Calculated properties

famatinite Cu3SbS4 (space group I-42m)
functional: r2SCAN
volume: 19.4 Å³/atom
observed: volume 19.55 Å³/atom (diffraction)

BaSiO3 (barium metasilicate) (space group R-3m)
functional: r2SCAN
volume: 11.8 Å³/atom

BiCr3(BO3)4 (space group R32)
functional: r2SCAN+U
volume: 9.9 Å³/atom

HgBeTe2 (space group Pna21)
functional: r2SCAN+rVV10
volume: 27.7 Å³/atom

LiAuS (space group Fddd)
functional: r2SCAN
volume: 19.1 Å³/atom
observed: volume 18.69 Å³/atom (153 K, diffraction)

Al2CO (aluminium monoxycarbide) (space group Pna21)
functional: r2SCAN
volume: 11.1 Å³/atom

Ca4Al2Si2O11 (space group C2)
functional: r2SCAN
volume: 10.8 Å³/atom

Ba3Nb2O7 (space group I4/mmm)
functional: r2SCAN
volume: 15.1 Å³/atom